DFT results

hexagonal CrN (chromium nitride) [P6_3/mmc] by DFT (PBE) → volume 8.1 Å³/atom; vs experiment: CrN (Fm-3m): volume = 8.92 Å³/atom (diffraction)
CaSi2 [I41/amd] by TPSS → density of states within about 0.2 eV of the Fermi level 0.264 states/eV per atom
trigonal BaSr2O3 [P-3m1], P-3m1 site ordering, fraction of unlike pairs = 33% by DFT-LDA → calculated band gap 2.60 eV
Li6CdZn [R-3m], -3.6% biaxial strain in the (0001) plane by TPSS → density of states within about 0.2 eV of the Fermi level 0.416 states/eV per atom, energy relative to the unstrained cell 9.205 meV/atom, mean in-plane stress, positive in tension -2.082 GPa
rhombohedral Cr6PAs5 [R32] by DFT (PBE) (remark: doubtful: it includes the strain energy of another functional's geometry) → energy of formation -0.20 eV/atom
tetragonal EuCaBi [I4/mmm] by DFT (PBEsol) → energy of formation -0.80 eV/atom
simple cubic antimony, under an applied pressure of 6 GPa by DFT (PBE) (remark: doubtful) → density of states within about 0.2 eV of the Fermi level 0.447 states/eV per atom
SiGe [P63/mmc] by DFT (PBEsol) → volume 17.6 Å³/atom
monoclinic HfTiO4 (hafnium titanate) [Pc], uniaxial [010] strain of +2.4% by DFT (PBE) → energy relative to the unstrained cell 3.301 meV/atom, uniaxial stress, positive in tension 3.961 GPa
L12 VPt3 by DFT (PBEsol) → density of states within about 0.2 eV of the Fermi level 1.070 states/eV per atom, mean Fermi velocity 2.665 10⁵ m/s, spin polarisation near the Fermi level 73.11 %, largest spin moment on one atom 1.377 μB, Drude plasma energy (mean over directions) 4.549 eV, resistivity times mean free path, ρλ (mean over directions) 8.557 10⁻¹⁶ Ω m²; vs experiment: VPt3 (phase not stated): ordered moment = 1 μB (for V, 1.7 K, atomically ordered)
MgZnSSe [P3m1], +1.6% uniaxial strain along [0001] by DFT (PBEsol) (remark: without LO-TO splitting) → top optical phonon 349 cm-1
orthorhombic Ti2V4TaNbSi8 [Amm2], uniaxial [100] strain of -2.4% by DFT (PBEsol) → longest distance from Ta to its first shell of neighbours 3.152 Å, mean transverse strain 1.113 %
monoclinic Fe3Se4 (triiron tetraselenide) [C2/m], NSP calculation by DFT (PBEsol) → density of states within about 0.4 eV of the Fermi level 0.931 states/eV per atom, energy relative to the ferromagnetic start 0.10 meV per Fe atom
chromium vanadate-III by r2SCAN meta-GGA (remark: not the ground state) → energy of formation -2.50 eV/atom
tetragonal Ca2ScVO6 [I4/m], (001) plane strained biaxially by +1% by DFT (PBE) → energy relative to the unstrained cell 1.770 meV/atom, mean in-plane stress, positive in tension 2.513 GPa
monoclinic SnSi2O6 [C2], (100) plane strained biaxially by +1.2% by DFT (PBEsol) → energy relative to the unstrained cell 0.398 meV/atom, mean in-plane stress, positive in tension 0.635 GPa
monoclinic Pt3Pd4NiSi8 [Pm], under an applied pressure of 9 GPa by DFT-LDA → longest distance from Ni to its first shell of neighbours 2.428 Å, change in volume -4.160 %
TiNiSi2 [Pmn21] by DFT (PBE) → density of states within about 0.2 eV of the Fermi level 0.359 states/eV per atom
In2GaAlO4 [P312] by MACE-MPA-0 (machine-learned potential) → volume 12.9 Å³/atom
HfZr2SiN4 [Pmm2] by SevenNet-l3i5 (machine-learned potential) → energy of formation -1.17 eV/atom
hexagonal Sr3WV2O9 [P6_3/mmc] by r2SCAN meta-GGA → net moment 0.00 μB/atom
rhombohedral Co4GeSi3 [R3], (0001) plane strained biaxially by +1% by LDA (VWN) → calculated band gap 0.00 eV
hexagonal La2SSe2 [P-6m2], (10-10) plane strained biaxially by -0.5% by GW (G0W0@PBE) → calculated smallest direct gap 2.468 eV
rhombohedral AgBiF4 [R-3m], using the NaBiF4 cell parameters by DFT-LDA → calculated band gap 2.10 eV